First-principles data

SevenNet-l3i5 (machine-learned potential) run on SnRh3 in I4/mmm, -3% (100) biaxial strain (remark: without LO-TO splitting) finished: highest zone-center phonon frequency = 201 cm⁻¹
PBEsol run on TiSnSi2O7 in C2 (remark: without LO-TO splitting) finished: highest zone-center phonon frequency = 983 cm⁻¹
PBEsol run on Heusler Co2FeGe, +2.4% [110] uniaxial strain, lateral dimensions fixed (remark: without LO-TO splitting) finished: highest zone-center phonon frequency = 253 cm⁻¹
r2SCAN+D3(BJ)-ATM run on Li3Cs3As2 in R-3m (remark: without LO-TO splitting) finished: highest zone-center phonon frequency = 500 cm⁻¹
r²SCAN run on Zn2Pb3Te5 in I-4m2 (remark: without LO-TO splitting) finished: highest zone-center phonon frequency = 168 cm⁻¹
r²SCAN run on MoP2 in Cmc2_1, -1.5% [100] uniaxial strain, lateral dimensions fixed (remark: without LO-TO splitting) finished: highest zone-center phonon frequency = 540 cm⁻¹
r2SCAN+rVV10 run on I-Cu2WS4 in I-42m (remark: without LO-TO splitting) finished: highest zone-center phonon frequency = 462 cm⁻¹
HSE06 run on GaNaFr2F6 in Fm-3m (remark: without LO-TO splitting) finished: highest zone-center phonon frequency = 484 cm⁻¹
HSE06 run on Mg2CdS2Se in R3m, under 8 GPa (remark: without LO-TO splitting) finished: highest zone-center phonon frequency = 395 cm⁻¹
GFN1-xTB (tight binding) run on In4P3Sb in R3m, with the lattice vectors of In4As3Sb (remark: without LO-TO splitting) finished: highest zone-center phonon frequency = 312 cm⁻¹
HSE06 run on Li3NaB2F10 in C2/m, biaxially strained by +1% in the (001) plane, cell otherwise fixed (remark: without LO-TO splitting) finished: highest zone-center phonon frequency = 1110 cm⁻¹
PBEsol run on Ca2PdO4 in Cmmm (remark: without LO-TO splitting) finished: highest zone-center phonon frequency = 530 cm⁻¹
r2SCAN+D3(BJ) run on hexagonal Sb2Te, +1.6% [1-100] uniaxial strain, lateral dimensions fixed (remark: without LO-TO splitting) finished: highest zone-center phonon frequency = 173 cm⁻¹ [experiment: Sb2Te (P-3m1): highest zone-centre phonon 162 cm⁻¹ (film, Raman at room temperature)]
Stillinger-Weber (force field) run on HgZn2CdSSe3 in Cm, +0.75% biaxial strain in the (001) plane (remark: without LO-TO splitting) finished: highest zone-center phonon frequency = 416 cm⁻¹
LDA run on Zn3HgSe4 in P-43m, with the lattice vectors of HgZn3S4 (remark: without LO-TO splitting) finished: highest zone-center phonon frequency = 293 cm⁻¹
PBEsol run on Zn5S3SeTe in R3m, +3% (10-10) biaxial strain (remark: without LO-TO splitting) finished: highest zone-center phonon frequency = 312 cm⁻¹
HSE06 run on AlAu2 in P2_1/m (remark: without LO-TO splitting) finished: highest zone-center phonon frequency = 290 cm⁻¹
PBEsol run on Cu2ZnSiTe4 in I-4 (remark: without LO-TO splitting) finished: highest zone-center phonon frequency = 330 cm⁻¹
SevenNet-0 (machine-learned potential) run on GdNi4In in F-43m (remark: without LO-TO splitting) finished: highest zone-center phonon frequency = 267 cm⁻¹
PBEsol run on Sc2FeCuCo4C2 in I4/mmm, at 4 GPa (remark: without LO-TO splitting) finished: highest zone-center phonon frequency = 742 cm⁻¹
PBEsol run on BaCdTiSe4 in P4/nbm (remark: without LO-TO splitting) finished: highest zone-center phonon frequency = 340 cm⁻¹
PET-OMat-S (machine-learned potential) run on InScSe2 in P6_3/mmc, +1% (0001) biaxial strain (remark: without LO-TO splitting) finished: highest zone-center phonon frequency = 271 cm⁻¹
PBEsol run on PtSr3O4 in I4/mmm (remark: without LO-TO splitting) finished: highest zone-center phonon frequency = 682 cm⁻¹
PBEsol run on Bi4O7 in P-1, -1.5% (100) biaxial strain (remark: without LO-TO splitting) finished: highest zone-center phonon frequency = 636 cm⁻¹
PBEsol run on In2SrO4 in P2_1/m (remark: without LO-TO splitting) finished: highest zone-center phonon frequency = 568 cm⁻¹
PET-OMat-S (machine-learned potential) run on Zn8Mo in I4/mmm (remark: without LO-TO splitting) finished: highest zone-center phonon frequency = 192 cm⁻¹
PBEsol run on SrCaAgBi in F-43m (remark: without LO-TO splitting) finished: highest zone-center phonon frequency = 145 cm⁻¹
SevenNet-l3i5 (machine-learned potential) run on AlAg4Y in F-43m (remark: without LO-TO splitting) finished: highest zone-center phonon frequency = 235 cm⁻¹
r²SCAN run on GaNiO3 in P6_3/mmc, biaxially strained by +1% in the (11-20) plane, cell otherwise fixed (remark: without LO-TO splitting) finished: highest zone-center phonon frequency = 715 cm⁻¹
r2SCAN+D3(BJ) run on Al2RbKTe4 in P2/m (remark: without LO-TO splitting) finished: highest zone-center phonon frequency = 370 cm⁻¹
PBEsol run on Al3AsSb2 in Imm2, under 3 GPa (remark: without LO-TO splitting) finished: highest zone-center phonon frequency = 364 cm⁻¹
HSE06 run on BaIn2PbCl6 in R3, on the lattice of SrIn2PbCl6 (remark: without LO-TO splitting) finished: highest zone-center phonon frequency = 230 cm⁻¹